Compound  Space group  Case  experiment  Functional  Remark  Result
Ta₄Nb₄Mo  #139  -  -  PET-OMAD-S (machine-learned potential)  -  ΔEf 0.0 eV atom⁻¹
InGa₅AsSb₅  #156  neutral Sb-on-Ga antisite (Sb_Ga) (site 5 of 5), relative to the pure elements, supercell of 36 atoms  -  PBEsol  -  formation energy E_f 1.7 eV
PdPt₂Sb₂  #166  (101̄1) slab, thickness t = 10.3 Å  -  HSEsol  -  calculated band-gap energy 0.0 eV
ordered BaTe₀.₂₅Se₀.₇₅  #229  -  -  PBEsol  -  ΔEf -1.8 eV atom⁻¹
Na2AcSbTe4  P2/m  Bi substituting for Te (next to 2 Ac, 3 Na and 1 Sb), 1 in 16  -  SCAN+rVV10  doubtful: it includes the strain energy of another functional's geometry  substitution energy 2.5 eV
Hf₆CuTe₂  -  (10-10) film, thickness: approx. 13 Å, indexing: ordered cell  -  PBEsol  -  work function φ 3.8 eV
Ba2Bi2Se5  P-3m1  neutral Bi-on-Se antisite (next to 6 Ba), 36-atom cell  -  HSE06+D3(BJ)  doubtful: differences from other cells or methods may come from unequal k-meshes, smearings or other settings  highest spin magnetic moment among all atomic sites 0.378 μB
gallium nitride  -  Bi dopant on a Ga site (Bi_Ga), sublattice concentration 1/18  undoped GaN (wurtzite, P63mc): band gap = 3.4 eV (optical)  DD-RSH-CAM  -  calculated largest eigenvalue gap in the neighborhood of the Fermi level 2.107 eV; calculated highest occupied to lowest unoccupied eigenvalue gap 2.107 eV
MgTe  R-3m  sheet, 4 layers  -  LDA  -  IP 5.8 eV
Cd₅ZnS₃Se₃  #146  neutral Cd monovacancy (V_Cd) (site 1 of 3), relative to the pure elements, supercell of 24 atoms  -  vdW-DF-cx  doubtful  formation energy E_f 3.0 eV
NiCuAl₂  #225  (110) slab, thickness t = 10.3 Å  -  r2SCAN  -  work function φ 4.8 eV
YCu₆Ga₆  #12  -  -  r2SCAN  -  unit-cell edge length a 9.861 Å; unit-cell parameter b 8.607 Å; lattice parameter c 5.135 Å
cubic boron arsenide  #216  (110) slab, thickness t = 22.0 Å  -  PBEsol  -  surface energy σ 1.7 J/m2
Co₃NiCu₃  #44  -  -  PET-OMat-S (machine-learned potential)  -  average volume per atom 11 Å^3/atom
HfTiSnS₆  #156  neutral Sn-on-Ti antisite (Sn_Ti), 36-site supercell  -  DD-RSH-CAM  -  calculated largest eigenvalue gap in the neighborhood of the Fermi level 0.672 eV; calculated highest occupied to lowest unoccupied eigenvalue gap 0.672 eV
Sc₂SbTe  #166  (112̄0) slab, thickness t = 8.2 Å  -  HSE06  -  calculated band-gap energy 0.0 eV
Pt₃AuZn₂  #123  -  -  PBEsol  -  near-Fermi-level density of states (DOS, window half-width ≈ 0.4 eV) 0.347 states/eV per atom
WCo8  I4/mmm  -  -  r²SCAN-L  -  magnetic moment per atom 1.1 Bohr magnetons per atom
ordered W₀.₅Mo₀.₅S₁.₅Se₀.₅  #26  Cl dopant on a S site (Cl_S) (site 3 of 3), sublattice concentration 1/12  -  PBEsol  doubtful: it includes the strain energy of another functional's geometry  substitution energy 1.3 eV
Ba2GeO4  I4/mmm  Y substituting for Ba, 1 in 10  -  r2SCAN  -  unit-cell edge length a 3.960 Å; lattice parameter c 13.23 Å; average bond length at the dopant site (9 nearest neighbors) 2.548 Å; change in cell volume per atom -0.191 %
Mn₂FeCo  #160  -  -  MACE-MPA-0 (machine-learned potential)  without LO-TO splitting  highest phonon wavenumber at q = 0 (without LO–TO splitting) 201 cm⁻¹
TiTaNbMo₆  #42  -  -  r2SCAN  -  near-Fermi-level density of states (DOS, window half-width ≈ 0.2 eV) 0.652 states/eV per atom
HfCo₂B₂  #139  (100) slab, thickness t = 3.4 Å  -  PBEsol  -  surface energy σ 3.5 J/m2
Zn₂PN₃  #36  Ni dopant on a P site (Ni_P), 12.5% Ni doping  undoped Zn2PN3 (Cmc21): band gap = 3.8 eV (powder, 295 K, diffuse reflectance)  HSE06  -  calculated largest eigenvalue gap in the neighborhood of the Fermi level 2.062 eV; calculated highest occupied to lowest unoccupied eigenvalue gap 1.078 eV; net spin magnetization integrated over the cell 1 μB; highest spin magnetic moment among all atomic sites 0.843 μB
Ga₆P₅Sb  #8  (010) slab, thickness t = 11.7 Å  -  r²SCAN+rVV10  -  electron affinity χ 4.3 eV
Sr2PdO4  Pbam  N substituting for O (next to 1 Pd), 1 in 16  -  HSE06  -  calculated largest eigenvalue gap in the neighborhood of the Fermi level 1.521 eV; calculated highest occupied to lowest unoccupied eigenvalue gap 1.521 eV; net spin magnetization integrated over the cell 1 μB; highest spin magnetic moment among all atomic sites 0.598 μB
Ru₂Si  #62  (010) slab, thickness t = 6.0 Å  -  PET-OMat-S (machine-learned potential)  -  surface energy σ 2.2 J/m2
Hf6ZrCN6  Cm  P substituting for N (site 2 of 6), 1 in 18  -  HSE06  -  substitution energy 3.0 eV
V₂W₅  #12  -  -  r2SCAN  -  unit-cell edge length a 9.846 Å; unit-cell parameter b 3.115 Å; lattice parameter c 6.959 Å; volumetric mass density 16.05 g/cm3; mean distance to the closest neighbouring atom 2.685 Å; cell angle beta (conventional cell) 98.08 deg
Li₂UN₂  #164  neutral Li monovacancy (V_Li), relative to the pure elements, supercell of 30 atoms  -  SCAN+rVV10  doubtful: it includes the strain energy of another functional's geometry  formation energy E_f -0.1 eV
ZrTa2  P63/mmc  (10-10) surface, 9.6 Å film  -  HSE06  doubtful: it includes the strain energy of another functional's geometry  surface energy σ 2.0 J/m2
Co₉B₂Si₄  #121  -  -  r2SCAN  -  near-Fermi-level density of states (DOS, window half-width ≈ 0.4 eV) 0.451 states/eV per atom; spin polarization around the Fermi energy -16.73 %; highest spin magnetic moment among all atomic sites 0.864 μB